Crystal, Space group, Case, Method, Remark, Result, lab value
ZrPtPd2, Cmcm, "(001)-oriented surface, 6.9 Å film", PBEsol, -, surface energy 1.82 J/m², -
ordered Ga0.875Al0.125As0.25Sb0.75, Cm, -, r²SCAN, -, cell length a 14.76 Å; cell parameter along the b axis 8.522 Å; c-axis lattice parameter 7.364 Å, -
BaLaNO, R3m, "(11-20) surface, 7.5 Å film", HSE06, -, E_vac − E_VBM 2.60 eV, -
ordered CoTeCl0.5Br0.5, Pmm2, -, r²SCAN, doubtful, average DOS within approximately ±0.2 eV of the Fermi level 0.314 states/eV per atom; spin polarisation near the Fermi level 1.65 %, -
Cu2Zn3, Fdd2, "(100) surface, 6.5 Å film", optB88-vdW, "doubtful: the cells may differ in a second way, such as a distortion that only some of them made, so their differences needn't come from the stated change", surface energy 1.28 J/m², -
LaNiSiN, P4/nmm, "(100) surface, 3.8 Å film", PBEsol, -, calculated bandgap energy 0.00 eV, -
NaLuPd6O8, Pm-3, -, HISS, -, calculated largest gap near E_F 1.622 eV; calculated gap between the highest occupied and lowest unoccupied levels 1.622 eV, -
LaOsGe3, I4mm, -, r²SCAN, -, average DOS within approximately ±0.2 eV of the Fermi level 0.372 states/eV per atom, -
Ti4C3Bi, R-3m, "neutral Ti vacancy (6-fold site), 32-atom cell", HSEsol, -, average DOS within approximately ±0.4 eV of the Fermi level 0.387 states/eV per atom, -
ScZr4In, Cmmm, -, mBEEF, doubtful: it includes the strain energy of another functional's geometry, E_f -0.21 eV atom⁻¹, -
B2 CoFe, Pm-3m, "Sc substituting for Co, 6.25% Sc", PBEsol, -, average DOS within approximately ±0.4 eV of the Fermi level 0.862 states/eV per atom; spin polarisation near the Fermi level -61.00 %; total spin moment per cell 67.47 μ_B; largest on-site spin moment 2.717 μ_B, -
Sr2CuF6, Cmce, -, MS0, -, largest on-site spin moment 0.779 μ_B, -
ordered Sn0.5Ge0.4Si0.1, Cm, "neutral Sn-site vacancy (V_Sn) (site 5 of 5), 30-atom cell", HSE06, -, average DOS within approximately ±0.4 eV of the Fermi level 0.218 states/eV per atom, -
Ge2AlTaO6, -, "Bi incorporated on the Ge sublattice (Bi_Ge) in a sheet, 1 in 6", LDA+U, -, total spin moment per cell 1 μ_B; largest on-site spin moment 0.253 μ_B, -
CaTi2N3, Immm, "(010)-oriented surface, 10.3 Å film", PBEsol, -, surface energy 1.29 J/m², -
Pt5Ni4, C2/m, -, PBEsol, -, E_f -0.05 eV atom⁻¹, -
Pt4Au, I4/m, -, r²SCAN, -, cell length a 6.345 Å; c-axis lattice parameter 3.902 Å; mass density 20.67 g/cm3; ⟨d_NN⟩ 2.785 Å; smallest interatomic separation 2.780 Å, -
ScCuZrSe4, Imma, "Cd incorporated on the Sc sublattice (Cd_Sc), 1 in 4", PBEsol, -, calculated gap between the highest occupied and lowest unoccupied levels 0.000 eV, -
Na2AcYS4, P2/m, "neutral Ac-site vacancy (V_Ac), 32-atom cell, from the pure elements", HSE06, doubtful: it includes the strain energy of another functional's geometry, defect formation energy 10.59 eV, -
Sc4BiAsSe2, P2/m, "neutral Sc-site vacancy (V_Sc) (next to 1 As, 2 Bi and 3 Se), 32-atom cell", mBEEF, -, average DOS within approximately ±0.4 eV of the Fermi level 0.380 states/eV per atom, -
Ga4AlAs5, Imm2, -, MACE-MPA-0 (machine-learned potential), -, bulk modulus B 68 GPa, -
α-cristobalite BeF2, -, -, r²SCAN, -, mean atomic volume 11.6 Å^3/atom, BeF2 (P6222): volume 12.43 Å³/atom (diffraction)
TaMoSiC3, P3m1, "N substituting for C (next to 3 Mo and 1 Ta), 1 in 12", r²SCAN, "doubtful: the average over energy may be far from the value at the Fermi level itself, and can even change the other way", average DOS within approximately ±0.4 eV of the Fermi level 0.396 states/eV per atom, -
V4C2PS, P-6m2, -, r²SCAN, -, E_f -0.84 eV atom⁻¹, -
Au2HgGeS4, Pmn21, -, r²SCAN, -, mean atomic volume 23.6 Å^3/atom, -
SrMg2Bi2, C2/m, "(100) surface, 9.8 Å film", PBEsol+D3(BJ), doubtful: it includes the strain energy of another functional's geometry, surface energy 0.93 J/m², -
ThCr2Si2-type SrRh2As2, -, "(101)-oriented surface, 7.6 Å film", PBEsol, -, surface energy 0.93 J/m², -
Fe5B2Si, I4/mcm, "Pt incorporated on the Si sublattice (Pt_Si), 1 in 4", r²SCAN, -, cell length a 5.596 Å; c-axis lattice parameter 10.36 Å; average distance from the impurity site to the 10 nearest atoms 2.496 Å; per-atom volume change ΔV/V_0 2.922 %, -
Pd4Te, P-421c, "(110)-oriented surface, 7.6 Å film", HSE06, doubtful: it includes the strain energy of another functional's geometry, surface energy 1.16 J/m², -
La4Br5Cl, C2/m, -, r²SCAN, -, E_f -2.00 eV atom⁻¹, -
BaNiGa3, I4mm, "(100) surface, 6.6 Å film", r²SCAN, -, surface energy 0.83 J/m², -
FeNbF6, Fm-3m, "neutral Fe-site vacancy (V_Fe), 32-atom cell", LDA, -, average DOS within approximately ±0.4 eV of the Fermi level 0.453 states/eV per atom; spin polarisation near the Fermi level -83.91 %; total spin moment per cell 10 μ_B; largest on-site spin moment 3.529 μ_B, -